Crystal & Space group & Case & Functional & Result & experimental value \\
\hline
NaCl-type baria & - & - & DFT-r2SCAN & lattice parameter a 5.584 Å; volumetric mass density 5.850 g/cc; average nearest-neighbor distance 2.792 Å; shortest interatomic distance 2.792 Å & a = 5.52 Å (powder, X-ray diffraction), density = 5.992 g/cm³ \\
GeSi3 & P21/m & - & DFT-r2SCAN & lattice parameter a 6.696 Å; b 3.868 Å; lattice parameter c 12.79 Å; angle β between the conventional lattice vectors a and c 90.01 deg & - \\
InGa2N3 & Cmc21 & - & DFT-PBEsol & lattice parameter a 3.281 Å; b 17.19 Å; lattice parameter c 5.367 Å & - \\
WMo2ReS8 & Pmm2, no. 25 & Mo-site In (site 1 of 2), 1/4 substitution & r²SCAN+D3(BJ) & lattice parameter a 3.207 Å; b 12.22 Å; lattice parameter c 5.619 Å; average distance from the dopant site to its 6 nearest neighbors 2.529 Å; volumetric strain based on volume per atom 2.759 % & - \\
titanium diantimonide (TiSb$_2$) & I4/mcm, #140 & substitutional Mo impurity at the Ti site (MoTi), 1 of 8 replaced & DFT-r2SCAN & lattice parameter a 6.683 Å; lattice parameter c 5.802 Å; average distance from the dopant site to its 10 nearest neighbors 2.902 Å; volumetric strain based on volume per atom -0.511 % & - \\
Fe9Co7 & Pm-3m & Ru substituting for Fe (next to 8 Fe), 5.56% Ru & DFT-PBEsol & lattice parameter a 5.620 Å; average distance from the dopant site to its 8 nearest neighbors 2.479 Å; volumetric strain based on volume per atom 0.983 % & - \\
InGaSb2 & P3m1 & - & DFT-PBEsol & lattice parameter a 4.453 Å; lattice parameter c 7.354 Å; volumetric mass density 5.629 g/cc; average nearest-neighbor distance 2.698 Å; average bond length from Sb to its 4 closest atoms 2.739 Å & - \\
Ba3Sr3P4O16 & C2/m & F substituting for O (site 1 of 6), 1 in 16 & DFT-PBEsol & lattice parameter a 14.09 Å; b 5.499 Å; lattice parameter c 9.641 Å; average nearest-neighbor distance at the doped site 2.386 Å; volumetric strain based on volume per atom 2.523 % & - \\
Al$_3$As$_2$P & I$\bar{4}$m2, #119 & - & DFT-r2SCAN & lattice parameter a 3.965 Å; lattice parameter c 16.82 Å; volumetric mass density 3.288 g/cc; average nearest-neighbor distance 2.419 Å; average bond length from P to its 4 closest atoms 2.392 Å & - \\
In$_2$AlAsSb$_2$ & P3m1, #156 & - & DFT-PBE & lattice parameter a 4.495 Å; lattice parameter c 10.97 Å & - \\
wurtzite copper monochloride & - & - & DFT-PBE & lattice parameter a 3.812 Å; lattice parameter c 6.317 Å; volumetric mass density 4.137 g/cc; average nearest-neighbor distance 2.328 Å; shortest interatomic distance 2.328 Å & a = 3.91, c = 6.42 Å (high-temperature form, above 412 C); CuCl (phase not stated): density = 4.14 g/cm³ (cubic crystals) \\
Nb2STe3 & - & sheet & DFT-PBEsol & lattice parameter a 3.497 Å; b 6.146 Å; average nearest-neighbor distance 2.596 Å; thickness between the outermost atoms 3.844 Å; average bond length from Te to its 3 closest atoms 2.798 Å & - \\
Nb$_3$CN$_2$ & P$\bar{6}$m2, #187 & substitutional Hf impurity at the Nb site (HfNb) (next to 3 C and 3 N), 1 of 12 replaced & DFT-PBEsol & lattice parameter a 2.975 Å; lattice parameter c 8.553 Å; average distance from the dopant site to its 6 nearest neighbors 2.271 Å; volumetric strain based on volume per atom 0.875 % & - \\
aluminium nitride (AlN) & - & substitutional Si impurity at the Al site (SiAl) in a sheet, 1 of 16 replaced & DFT (LDA) & lattice parameter a 3.090 Å; thickness between the outermost atoms 0.000 Å; average distance from the dopant site to its 3 nearest neighbors 1.683 Å; relative variation of the area per atom -0.541 % & - \\
aluminium antimonide (AlSb) & - & - & DFT-PBE & lattice parameter a 6.232 Å; volumetric mass density 4.082 g/cc; average nearest-neighbor distance 2.699 Å; shortest interatomic distance 2.699 Å & a = 6.136 Å (zincblende, 298 K), density = 4.3 g/cm³ \\
GaAl$_2$P$_3$ & P3m1, #156 & substitutional Si impurity at the P site (SiP) (next to 1 Al and 3 Ga), 16.7% Si doping & DFT-PBE & lattice parameter a 3.884 Å; lattice parameter c 9.736 Å; average distance from the dopant site to its 4 nearest neighbors 2.488 Å; volumetric strain based on volume per atom 1.613 % & - \\
Re$_7$B$_3$ & P6$_3$mc, #186 & - & DFT-r2SCAN & lattice parameter a 7.503 Å; lattice parameter c 4.886 Å & a = 7.504 Å (hexagonal) \\
Pb$_4$SnSe$_5$ & C2/m, #12 & - & DFT-PBEsol & lattice parameter a 7.430 Å; b 4.288 Å; lattice parameter c 17.71 Å & - \\
ordered Ga$_{0.5}$Al$_{0.5}$As & P3m1, #156 & substitutional Pb impurity at the Ga site (PbGa) (site 2 of 3), 1 of 9 replaced & DFT-PBEsol & lattice parameter a 4.028 Å; lattice parameter c 19.91 Å; average distance from the dopant site to its 4 nearest neighbors 2.751 Å; volumetric strain based on volume per atom 2.209 % & - \\
GaSc$_4$Al$_2$N$_7$ & I4mm, #107 & substitutional C impurity at the N site (CN) (site 7 of 7), 14.3% C doping & DFT-PBE & lattice parameter a 3.151 Å; lattice parameter c 30.32 Å; average distance from the dopant site to its 6 nearest neighbors 2.231 Å; volumetric strain based on volume per atom 1.924 % & - \\
RbLuSe$_2$ & R$\bar{3}$m, #166 & - & DFT-PBE & lattice parameter a 4.164 Å; lattice parameter c 23.94 Å & a = 4.129, c = 23.614 Å (153 K, diffraction) \\
ordered Cs$_{0.75}$Rb$_{0.25}$Br$_{0.5}$I$_{0.5}$ & R$\bar{3}$m, #166 & substitutional Se impurity at the I site (SeI), 1 of 8 replaced & DFT-PBEsol & lattice parameter a 5.127 Å; lattice parameter c 51.25 Å; average distance from the dopant site to its 6 nearest neighbors 3.688 Å; volumetric strain based on volume per atom -0.929 % & - \\
PdNiSi$_2$ & Pmn2$_1$, #31 & - & DFT-PBEsol & lattice parameter a 3.388 Å; b 5.368 Å; lattice parameter c 5.825 Å; volumetric mass density 6.939 g/cc; average nearest-neighbor distance 2.332 Å; shortest interatomic distance 2.330 Å & - \\
Lu$_2$CdS$_4$ & I4$_1$/amd, #141 & substitutional Bi impurity at the Cd site (BiCd), 1 of 4 replaced & DFT-PBE & lattice parameter a 7.926 Å; lattice parameter c 11.15 Å; average distance from the dopant site to its 4 nearest neighbors 2.705 Å; volumetric strain based on volume per atom 2.099 % & - \\
ordered Sn$_{0.5}$Ge$_{0.25}$Si$_{0.25}$ & R3m, #160 & substitutional Ga impurity at the Sn site (GaSn) (next to 1 Si and 3 Sn), 1 of 14 replaced & DFT-PBE & lattice parameter a 4.268 Å; lattice parameter c 21.69 Å; average distance from the dopant site to its 4 nearest neighbors 2.573 Å; volumetric strain based on volume per atom -2.182 % & - \\
ordered Hf$_{0.5}$Ti$_{0.5}$CoSb & R3m, #160 & substitutional Sc impurity at the Ti site (ScTi), 14.3% Sc doping & DFT-PBEsol & lattice parameter a 4.188 Å; lattice parameter c 20.54 Å; average distance from the dopant site to its 4 nearest neighbors 2.630 Å; volumetric strain based on volume per atom 0.742 % & - \\
Hf5VC2N4 & Cm & Zr substituting for Hf (site 3 of 5), 1 in 15 & DFT-PBEsol & lattice parameter a 10.51 Å; b 3.188 Å; lattice parameter c 8.958 Å; average distance from the dopant site to its 6 nearest neighbors 2.260 Å; volumetric strain based on volume per atom 0.185 % & - \\
B2 ruthenium monosilicide & - & - & DFT-PBEsol & lattice parameter a 2.915 Å & a = 2.9 Å (α, CsCl type) \\
wurtzite GaP & P63mc & - & DFT-r2SCAN & lattice parameter a 3.842 Å; lattice parameter c 6.337 Å; volumetric mass density 4.128 g/cc; average nearest-neighbor distance 2.358 Å; shortest interatomic distance 2.358 Å & GaP (F-43m): density = 4.1297 g/cm³ (single crystal, 300 K); GaP (P63mc): a = 3.839, c = 6.34 Å (nanostructure, powder X-ray diffraction) \\
red copper oxide (Cu$_2$O) & R$\bar{3}$m, #166 & - & DFT-PBEsol & lattice parameter a 6.344 Å; lattice parameter c 10.26 Å & - \\
LiTaO3 & Cmcm & F substituting for O (next to 2 Li and 1 Ta), 16.7% F & DFT-PBEsol & lattice parameter a 6.211 Å; b 8.882 Å; lattice parameter c 5.533 Å; average distance from the dopant site to its 3 nearest neighbors 2.651 Å; volumetric strain based on volume per atom 9.209 % & - \\
magnesium scandium sulfide (MgSc$_2$S$_4$) & I4$_1$/amd, #141 & - & DFT-PBEsol & lattice parameter a 7.487 Å; lattice parameter c 10.58 Å & - \\